Calculated properties

Task: estimate the DFT-PBEsol result for an ultrathin sheet of Ge2Si10H3.
Answer: valence band maximum below the vacuum level 4.44 eV

Task: estimate the hybrid DFT (HSE06) result for a neutral boron monovacancy (site 1 of 3) in monoclinic Ga2Al2B3P7 (Cm, No. 8) (42 atoms per supercell) (remark: doubtful: the moment doesn't fit the electron count, so bands are partly filled on this k-mesh).
Answer: calculated E_gap (HOMO-LUMO) 0.000 eV, net spin magnetic moment per cell 1.5 Bohr magnetons and highest spin moment of any atom 0.218 Bohr magnetons

Task: estimate the HSE06+D3(BJ) result for orthorhombic ZrTa2MoS8 (Pmm2, No. 25).
Answer: magnetic moment per atom 0.06 μB per atom

Task: estimate the DFT (r2SCAN) result for tetragonal BaNiGa3(100) (I4mm, No. 107) (slab thickness = 6.6 Å).
Answer: calculated bandgap energy 0.00 eV

Task: estimate the DFT (r2SCAN) result for La3Fe2Cu2Si4 (Immm).
Answer: mean density of states in a window of roughly ±0.4 eV centred on EF 0.635 states/eV per atom

Task: estimate the DFT-PBEsol result for orthorhombic BaMgO2(010) (Pnma, No. 62) (slab thickness = 6.9 Å) (remark: doubtful: the cells may differ in a second way, such as a distortion that only some of them made, so their differences needn't come from the stated change).
Answer: specific surface energy 0.78 J m⁻²

Q: What does MS1 give for orthorhombic Ti5VIr6 (Immm, No. 71) (remark: doubtful: it includes the strain energy of another functional's geometry)?
A: The E_form is -0.89 eV per atom.

Task: estimate the WC result for monoclinic RbSb (P2_1/c, No. 14) (remark: doubtful: it includes the strain energy of another functional's geometry).
Answer: E_form -0.50 eV per atom
In experiments on RbSb (P212121), the formation enthalpy is -100 kJ/mol, or -0.5182 eV/atom (298.15 K, National Bureau of Standards selected value).

Task: estimate the vdW-DF3-opt2 result for cubic Sc2PdAg(110) (Fm-3m, No. 225) (slab thickness = 7.0 Å).
Answer: mean density of states in a window of roughly ±0.2 eV centred on EF 0.941 states/eV per atom

Task: estimate the DFT (r2SCAN) result for monoclinic SrCa3Zn4O8 (Pm, No. 6).
Answer: E_form -2.39 eV per atom

Task: estimate the DFT (r2SCAN) result for the (11-20) surface of LuPtP (P-6m2) (4.1 Å film).
Answer: calculated bandgap energy 0.00 eV

Task: estimate the r2SCAN-L result for a neutral magnesium-on-germanium antisite defect in rhombohedral Mg2Rh3Ge2 (R-3m, No. 166) (relative to the pure elements, supercell of 28 atoms) (remark: doubtful: it includes the strain energy of another functional's geometry).
Answer: formation enthalpy 0.41 eV

Task: estimate the DFT-PBEsol result for monoclinic CaMgCu (P2_1/c, No. 14).
Answer: mean density of states in a window of roughly ±0.4 eV centred on EF 0.564 states/eV per atom

Task: estimate the SOGGA11 result for a neutral arsenic self-interstitial in tetragonal In2Ga3As4Sb (I-4m2, No. 119) (relative to the pure elements, supercell of 30 atoms) (remark: doubtful: it includes the strain energy of another functional's geometry).
Answer: formation enthalpy 1.50 eV

Task: estimate the DFT (r2SCAN) result for trigonal Fe2Si (P-3m1, No. 164) (remark: doubtful).
Answer: mean density of states in a window of roughly ±0.4 eV centred on EF 0.422 states/eV per atom, spin polarisation near the Fermi level 39.41 % and highest spin moment of any atom 2.761 Bohr magnetons

Q: What does DFT (r2SCAN) give for tetragonal YScInN3(001) (P4/nmm, No. 129) (slab thickness = 13.9 Å)?
A: The valence band maximum below the vacuum level is 3.19 eV.

Q: What does PET-OMat-S (machine-learned potential) give for orthorhombic ZrIrP(100) (Pnma, No. 62) (slab thickness = 13.0 Å)?
A: The specific surface energy is 2.24 J m⁻².

Task: estimate the HISS result for rhombohedral perovskite LaGaO3.
Answer: calculated bandgap energy 6.55 eV
Experiment gives LaGaO3 (orthorhombic perovskite, Pnma) a band gap of 4.4 eV.

Q: What does hybrid DFT (HSE06) give for hafnium-site lanthanum (6-fold site) in monoclinic Ca4Hf4O11 (Pm, No. 6) (sublattice concentration 1/8)?
A: The a is 5.598 Å, the lattice constant b is 8.203 Å, the c lattice constant is 5.773 Å, the average bond length at the dopant site (6 nearest neighbors) is 2.363 Å and the lattice volume change on a per-atom basis is 3.888 %.

Q: What does WC give for Mn2Fe2PdNi5 (Pmmm) (remark: doubtful: it includes the strain energy of another functional's geometry)?
A: The formation energy referenced to the Pmmm phases of Fe4PdNi5 and Mn4PdNi5 is 6.463 meV/atom.

Q: What does hybrid DFT (HSE06) give for sulfur-site iodine (site 1 of 2) in rhombohedral Sc8As3SeS4 (R-3m, No. 166) (sublattice concentration 1/8)?
A: The substitution energy is 3.63 eV.

Task: estimate the DFT (r2SCAN) result for Au substituting for Ga in wurtzite GaN (P63mc) (1 in 18).
Answer: calculated largest spacing between adjacent energy levels near the Fermi level 1.042 eV and calculated E_gap (HOMO-LUMO) 0.000 eV
In the lab, undoped GaN (wurtzite, P63mc) shows a band gap of 3.44 eV (300 K).

Q: What does hybrid DFT (HSE06) give for cubic YCu3O4 (Pm-3n, No. 223)?
A: The mean density of states in a window of roughly ±0.4 eV centred on EF is 0.294 states/eV per atom.

Task: estimate the DFT-PBEsol result for orthorhombic Rb2MgHF3 (Immm, No. 71).
Answer: E_form -2.39 eV per atom